Computed values

| compound | symmetry | system | functional | remark | calculated band gap [eV] | experimental value |
|---|---|---|---|---|---|---|
| Sc15RuW16N48 | P1 | - | HSE | - | 1.63 | - |
| BiAsTeSe2 | R3m | - | HSE | - | 0.50 | - |
| hexagonal InGaO3 | P63/mmc | - | HSE | - | 3.26 | InGaO3 (β-Ga2O3 type, C2/m): band gap = 3.3 eV (approximate) |
| Bi3SbTe6 | P21/m | - | G0W0 with spin-orbit coupling | - | 0.61 | - |
| CaVSiO5 | C2/c | - | r²SCAN+U | - | 0.89 | - |
| Ga2GeSe | I-42d | - | vdW-DF-cx | - | 0.28 | - |
| Er2Ti2O7 | Fd-3m | - | HSE | 4f levels left out | 4.53 | - |
| calcium monophosphide | P-62m | - | HSE | - | 1.00 | - |
| Sm2C2Te | C2/c | - | HSE | 4f levels left out | 0.00 | - |
| Sr2SiS4 | P21/m | - | HSE | - | 3.97 | band gap = 4.35 eV (monoclinic P21/m, powder, diffuse reflectance) |
| Zr2GeTe | P63/mmc | - | r²SCAN+rVV10 | - | 0.00 | - |
| HgPt2S3 | P-3m1 | - | r²SCAN+rVV10 | - | 0.00 | - |
| Sc2WO6 | P42/mnm | - | HSE | - | 3.95 | - |
| Ca2LaTaO6 | P21 | - | HSE | - | 5.93 | - |
| ilmenite-type zinc metatitanate | R-3 | start: r²SCAN | GW (G0W0 from r²SCAN) | - | 5.17 | band gap = 3.1 eV |
| zinc-blende cadmium sulphide | - | - | r²SCANh | - | 2.13 | band gap = 2.53 eV (zincblende, 300 K, direct) |
| BaCa2O3 | P-3m1 | - | HSE | - | 3.86 | - |
| CoZr6Cl15 | Im-3m | - | r²SCAN+rVV10 | - | 1.29 | - |
| SrMg2P2 | P-3m1 | - | HSE | - | 2.11 | - |
| LiGeSbO5 | Cc | - | HSE | - | 4.32 | - |
| CuInSiTe4 | I-4 | - | HSE | - | 1.77 | - |
| VNi2Pt | P4/mmm | - | r²SCAN | - | 0.00 | - |
| BiInS2 | P21/m | - | HSE | - | 0.24 | - |
| Zr2AgCd | P4/mmm | - | r²SCAN | - | 0.00 | - |